{"compound": "ordered In₀.₅Ga₀.₅AlO₃", "space_group": "#8", "system": "biaxial ε∥ = +3%, (100) plane", "method": "HSE06@PBE", "computed band gap [eV]": 4.3}
{"compound": "ordered Mg₀.₂₅Zn₀.₇₅O", "space_group": "#156", "method": "DFT (r2SCAN)", "computed band gap [eV]": 1.6, "experiment": "Mg0.25Zn0.75O (alloy, P63mc): band gap 3.83 eV (film, optical absorption)"}